## HfC (P63/mmc), at 10 GPa
GGA-PBE results
DOS near EF (about ±0.2 eV): 0.220 states/eV per atom

## HfW2N3 (P-3m1), on the lattice of HfNb2N3
GGA-PBE results
DOS near EF (about ±0.2 eV): 0.454 states/eV per atom

## rock-salt HfN (Fm-3m)
DFT-LDA results
DOS near EF (about ±0.2 eV): 0.295 states/eV per atom
average electron speed at the Fermi level: 11.16 10⁵ m/s
polycrystalline shear modulus in the Voigt-Reuss-Hill approximation: 177.5 GPa
E_Hill: 447.0 GPa
single-crystal elastic constant C11: 692.9 GPa
single-crystal elastic constant C12: 117.8 GPa
lab value: shear modulus 174 GPa (rock salt), Young's modulus 530 GPa (fcc), C11 679 GPa (rock salt), C12 119 GPa (295 K, neutron scattering)

## TiPdPt2Si3Ge (Pm)
BLYP results
DOS near EF (about ±0.2 eV): 0.499 states/eV per atom

## ordered Sn₀.₃₇₅Si₀.₆₂₅ (P3m1)
DFT-LDA results
DOS near EF (about ±0.2 eV): 0.230 states/eV per atom

## Ta2B (P-3m1)
r²SCAN results
DOS near EF (about ±0.2 eV): 0.662 states/eV per atom
average electron speed at the Fermi level: 4.237 10⁵ m/s

## TaCo (P6̄m2)
GGA-PBEsol results
DOS near EF (about ±0.2 eV): 1.349 states/eV per atom
average electron speed at the Fermi level: 2.792 10⁵ m/s
spin polarisation in the vicinity of the Fermi level: -19.90 %
maximum local spin moment: 0.765 Bohr magnetons

## Co₄HfZrSi₄ (C2/m), -1% strain applied along the [100] axis
GGA-PBEsol results
DOS near EF (about ±0.2 eV): 0.537 states/eV per atom
E_strained − E_unstrained: 1.312 meV per atom
uniaxial stress σ (positive in tension): -2.877 GPa

## Fe3CoB4 (Pm), +3% uniaxial strain along [010], other dimensions held
GGA-PBE results
DOS near EF (about ±0.2 eV): 0.727 states/eV per atom
spin polarisation in the vicinity of the Fermi level: -71.69 %
maximum local spin moment: 1.319 Bohr magnetons
uniaxial stress σ (positive in tension): 12.42 GPa

## PtPdNi2Ge4 (Pm), -2% biaxial strain in the (001) plane
GGA-PBEsol results
remark: doubtful: the average over energy may be far from the value at the Fermi level itself, and can even change the other way
DOS near EF (about ±0.2 eV): 0.317 states/eV per atom

## Zr₂TaTiSi₄ (Pm), +2% strain applied along the [100] axis
GGA-PBEsol results
DOS near EF (about ±0.2 eV): 0.422 states/eV per atom
E_strained − E_unstrained: 5.413 meV per atom
uniaxial stress σ (positive in tension): 5.322 GPa

## B2 YZn (Pm3̄m)
RPBE results
DOS near EF (about ±0.2 eV): 1.116 states/eV per atom
average electron speed at the Fermi level: 3.146 10⁵ m/s
Drude plasma energy ħω_p averaged over directions: 4.146 eV
product of resistivity and electron mean free path, averaged over directions: 11.68 10⁻¹⁶ Ω m²

## AuCuSn₂ (P3̄m1)
DFT-LDA results
DOS near EF (about ±0.2 eV): 0.335 states/eV per atom
average electron speed at the Fermi level: 11.18 10⁵ m/s

## SmTe (Fm3̄m)
DFT-LDA results
DOS near EF (about ±0.2 eV): 5.014 states/eV per atom
average electron speed at the Fermi level: 0.451 10⁵ m/s
spin polarisation in the vicinity of the Fermi level: 96.59 %
maximum local spin moment: 5.541 Bohr magnetons

## θ-TaN (P6̄m2)
rSCAN results
DOS near EF (about ±0.2 eV): 0.027 states/eV per atom

## Ge₂Sb₂O₅ (P3̄m1)
DFT-LDA results
DOS near EF (about ±0.2 eV): 0.096 states/eV per atom

## Hf₂NbN₃ (I4/mmm), +2.4% strain applied along the [001] axis
r²SCAN results
DOS near EF (about ±0.2 eV): 0.286 states/eV per atom
uniaxial stress σ (positive in tension): 11.26 GPa